DFT results

Ga3AlN2P2 in Cmm2
functional: DFT (LDA)
volume: 15 Å³ per atom

Ni1 Se1 Te1 in P3m1, No. 156
functional: MACE-MPA-0 (machine-learned potential)
volume: 21 Å³ per atom

rock-salt KI
functional: DFT (PBEsol)
volume: 43 Å³ per atom
observed: volume 44.09 Å³/atom (diffraction)

Cs2PbSnCl6 (cesium lead tin chloride) in P4/mmm, No. 123
functional: PET-OMat-S (machine-learned potential)
volume: 37 Å³ per atom

As2 S9 Sb1 Tl9 in P3m1, No. 156
functional: DFT (PBE)
volume: 30 Å³ per atom

S1 Se1 Sn1 in Imma, No. 74
functional: PBE+D3(BJ)
volume: 25 Å³ per atom

InGa3Sb4 in P-43m
functional: PET-OMat-S (machine-learned potential)
volume: 32 Å³ per atom

S3 Sb4 Te3 in Cm, No. 8
functional: PET-MAD-S 1.6+D3(BJ) (machine-learned potential)
volume: 29 Å³ per atom

InGa4P5 (indium gallium phosphide) in Cm, No. 8
functional: DFT (r2SCAN)
volume: 21 Å³ per atom

PbBr2 in P63mc
functional: rev-vdW-DF2
volume: 36 Å³ per atom
observed: PbBr2 (Pnma): volume 30.32 Å³/atom (diffraction)

cubic double perovskite Cs2AgInBr6
functional: DFT (r2SCAN)
volume: 34 Å³ per atom

Ca3NSb in Pm-3m
functional: optB88-vdW
volume: 23 Å³ per atom
observed: volume 22.87 Å³/atom (diffraction)